Simulation summary

HSE06 predicts that Nb₃Sb₂Te₅ in #217 has a computed largest spacing between adjacent energy levels near the Fermi level of 1.260 eV and a computed electronic gap between occupied and empty levels of 1.260 eV.
BLYP gives orthorhombic strontium tin oxide in #62 a computed largest spacing between adjacent energy levels near the Fermi level of 1.873 eV and a computed electronic gap between occupied and empty levels of 1.873 eV. As measured, it has an optical gap of 4.06 eV (perovskite).
RS-DDH gives substitutional phosphorus on the arsenic site (next to 2 Al and 2 B) in AlBAs₂ in #115 (sublattice concentration 1/16) a computed largest spacing between adjacent energy levels near the Fermi level of 1.101 eV and a computed electronic gap between occupied and empty levels of 1.101 eV.
HSE06 gives As substituting for O (site 1 of 6) in Zn2BiVO6 in P-1 (1 in 24) a computed largest spacing between adjacent energy levels near the Fermi level of 1.350 eV, a computed electronic gap between occupied and empty levels of 1.350 eV, a net spin magnetic moment per cell of 1 μB and a maximum local spin moment of 0.367 μB. Measurements on undoped Zn2BiVO6 (P-1) find a band gap of 2.4 eV (powder, diffuse reflectance).
r2SCAN predicts that substitutional calcium on the zinc site in zinc(II) oxide (sublattice concentration 1/18) has a computed largest spacing between adjacent energy levels near the Fermi level of 1.386 eV and a computed electronic gap between occupied and empty levels of 1.386 eV. As measured, undoped ZnO (P63mc) has a band gap of 3.3 eV (298 K).
PBEsol predicts that Cl substituting for P in MgGeP2 in I-42d (1 in 16) has a computed largest spacing between adjacent energy levels near the Fermi level of 0.530 eV and a computed electronic gap between occupied and empty levels of 0.530 eV. In the lab, undoped MgGeP2 (sphalerite, F-43m) shows a band gap of 2.0 eV.
MS-B86bl predicts that a neutral carbon monovacancy in Ga₃SiCN₃ in #6 (32-atom supercell) has a computed largest spacing between adjacent energy levels near the Fermi level of 1.594 eV and a computed electronic gap between occupied and empty levels of 0.238 eV.
r2SCAN gives Ga₃Al₂N₂P₃ in #8 a computed largest spacing between adjacent energy levels near the Fermi level of 0.525 eV and a computed electronic gap between occupied and empty levels of 0.525 eV.